Computed values

crystal & space group & system & method & remark & result & lab value \\
\hline
tetragonal rutile SnO$_2$ & - & +2% biaxial strain in the (001) plane & DFT (PBEsol) & without LO-TO splitting & maximum zone-center phonon frequency (no LO-TO splitting) 701 1/cm & unstrained SnO2 (P42/mnm): highest zone-centre phonon 781 cm⁻¹ (Raman) \\
Ce$_2$ZnZrO$_6$ & Fm$\bar{3}$m, cubic & - & hybrid DFT (HSE06) & - & computed VBM–CBM gap 3.35 eV & - \\
PbSnF$_2$Cl$_2$ & P4mm, tetragonal & - & GLLB-SC & - & reciprocal of the direction-averaged inverse hole effective mass 1.211 m_e & - \\
NaLaHf$_2$O$_6$ & I$\bar{4}$2m, tetragonal & - & SevenNet-l3i5 (machine-learned potential) & - & lowest q = 0 optical phonon frequency ν$_{opt}$ (minus sign if imaginary) -117.3 1/cm & - \\